Q: What does rev-vdW-DF2 give for HfMoSe4 (P-6m2) (at 6 GPa)?
A: The a-axis length is 3.402 angstrom, the unit-cell edge length c is 12.14 angstrom, the calculated density is 8.058 g/cm3, the ⟨d_NN⟩ is 2.583 angstrom and the mean distance between the hafnium site and the 6 closest atoms is 2.618 angstrom.

Q: What does DFT-PBE give for Mn5Ni3Al5 (R3m)?
A: The net magnetization is 0.47 Bohr magnetons per atom.

Task: estimate the PET-OMat-S (machine-learned potential) result for Zn2GeSiN4 (Pc) (remark: without LO-TO splitting).
Answer: top zone-centre optical mode 839 cm-1

Q: What does LAK give for PtNiGeSi (Pmc2_1)?
A: The density of states within about 0.2 eV of the Fermi energy is 0.249 states/eV per atom.

Q: What does DFT-r2SCAN give for Ni6TlAlN2 (P4/mmm) (+1.5% (001) biaxial strain)?
A: The theoretical band gap E_g is 0.00 eV.

Q: What does DFT-r2SCAN give for a sheet of PtTe2?
A: The electron affinity is 4.08 eV.

Task: estimate the DFT-PBE result for NbSiC2 (P3m1).
Answer: density of states within about 0.2 eV of the Fermi energy 0.596 states/eV per atom and average v_F 2.981 10⁵ m/s

Task: estimate the DFT-PBE result for Al4As3Sb (Cm) (+0.5% (010) biaxial strain).
Answer: mean atomic volume 25.3 A^3/atom

Task: estimate the DFT-PBE result for HfZrO4 (P-4m2).
Answer: min. optical phonon freq. at Γ (imag. as negative) 72.94 cm-1

Q: What does DFT-HSE06 give for HfZrGe2O8 (Amm2)?
A: The theoretical band gap E_g is 2.57 eV.

Q: What does DFT-PBEsol give for Ni4GeSi3 (Pm)?
A: The density of states within about 0.2 eV of the Fermi energy is 0.266 states/eV per atom.

Q: What does LAK give for TiHfSiN (R3m)?
A: The density of states within about 0.2 eV of the Fermi energy is 0.532 states/eV per atom and the average v_F is 4.852 10⁵ m/s.

Task: estimate the DFT-PBE result for hawleyite (cadmium sulfide) (+3% (111) biaxial strain).
Answer: a-axis length 6.008 angstrom, calculated density 4.433 g/cm3, ⟨d_NN⟩ 2.579 angstrom, shortest S nearest-neighbour distance 2.579 angstrom, maximum first-shell S–neighbour separation r_max 2.611 angstrom and lattice strain perpendicular to the (111) planes -2.432 %
Measurements on unstrained CdS (cF8, F-43m) find a = 5.83 Å. Measurements on unstrained CdS (cubic, F-43m) find a density of 4.82 g/cm³.

Q: What does DFT-PBEsol give for Cd2Bi (P6_3/mmc) (at 6 GPa) (remark: doubtful)?
A: The density of states within about 0.2 eV of the Fermi energy is 0.446 states/eV per atom.

Q: What does DFT-PBEsol give for γ-TiCu (P4/nmm) (-1% (100) biaxial strain)?
A: The unit-cell edge length c is 5.784 angstrom, the calculated density is 6.719 g/cm3, the ⟨d_NN⟩ is 2.565 angstrom, the shortest Ti nearest-neighbour distance is 2.601 angstrom and the lattice strain perpendicular to the (100) planes is 1.258 %.
In the lab, unstrained TiCu (amorphous) shows a density of 6.25 g/cm³. In the lab, unstrained TiCu (γ, B11, P4/nmm) shows a = 3.12, c = 5.9 Å.

Task: estimate the HSE06@PBE result for Mg2Pb4S5Se (P3m1) (on the lattice of Mg2Cd4S5Se).
Answer: theoretical band gap E_g 1.04 eV

Q: What does DFT-PBE give for holmium bismuthide (Fm-3m) (remark: not the ground state)?
A: The density of states within about 0.2 eV of the Fermi energy is 8.893 states/eV per atom, the average v_F is 0.339 10⁵ m/s, the spin polarisation near the Fermi level is -96.18 % and the maximum spin magnetic moment on a single atom is 3.624 μB.
In experiments on it, the ordered moment is 10.3 μB (tetragonally distorted rock-salt, antiferromagnetic, single crystal, for Ho, single-crystal neutron diffraction refinement).

Q: What does DFT-PBEsol give for lanthanum tantalate (Cmc2_1) (sheared by +4.5% between the [100] and [010] axes)?
A: The electron effective mass is 1.48 m₀.

Task: estimate the rev-vdW-DF2 result for PbSnCl4 (R-3m).
Answer: mean atomic volume 30.0 A^3/atom

Task: estimate the DFT-PBEsol result for Ti3MoSi2C6 (C2) (-1% (001) biaxial strain).
Answer: density of states within about 0.4 eV of the Fermi energy 0.436 states/eV per atom, E_strain 1.387 meV/atom and average in-plane normal stress (+ tensile, − compressive) -1.904 GPa

Q: What does DFT-r2SCAN give for Li2MnTi3O8 (R-3m)?
A: The maximum spin magnetic moment on a single atom is 4.430 μB.

Q: What does PBE+U give for LiMn6Ag2F18 (P321)?
A: The mean atomic volume is 13.1 A^3/atom.

Task: estimate the DFT (LDA) result for TaWSe4 (P-6m2).
Answer: mean atomic volume 20.1 A^3/atom

Task: estimate the DFT-PBEsol result for AuIn4 (C2/m) (+1.6% uniaxial deformation along [010], cell otherwise fixed).
Answer: theoretical band gap E_g 0.00 eV

Q: What does DFT (LDA) give for CuZnO2 (P-4m2) (+2% biaxial strain in the (001) plane)?
A: The density of states within about 0.2 eV of the Fermi energy is 0.593 states/eV per atom, the E_strain is 1.771 meV/atom and the average in-plane normal stress (+ tensile, − compressive) is 1.353 GPa.

Task: estimate the PBE+D3(BJ) result for WMoS2Se2 (P-6m2) (+0.5% (0001) biaxial strain) (remark: doubtful).
Answer: static dielectric constant κ 13.5

Task: estimate the DFT-PBE result for Li7Pb2 (Cmmm).
Answer: calculated density 4.564 g/cm3, ⟨d_NN⟩ 2.800 angstrom, a-axis length 10.12 angstrom, unit cell dimension b 13.97 angstrom, unit-cell edge length c 4.763 angstrom and mean distance between the lead site and the 14 closest atoms 3.080 angstrom
In experiments on Li7Pb2 (hexagonal, P321), the density is 4.53 g/cm³ (helium displacement densitometer).

Q: What does DFT-PBEsol give for La2PbZrO6 (R32)?
A: The electron effective mass is 1.75 m₀.

Task: estimate the PBE0@PBE result for Sn2S3Se (P3m1) (ε_biax = +2% in the (0001) plane, all other strains zero).
Answer: theoretical band gap E_g 2.31 eV

Q: What does DFT-r2SCAN give for zirconium disulfide (Pca2_1)?
A: The mean atomic volume is 20.2 A^3/atom.

Q: What does DFT-r2SCAN give for NbWCN (P3m1) (+1.5% (0001) biaxial strain)?
A: The density of states within about 0.2 eV of the Fermi energy is 0.123 states/eV per atom.

Task: estimate the DFT-PBE result for InLu3O6 (Pm).
Answer: mean atomic volume 14.3 A^3/atom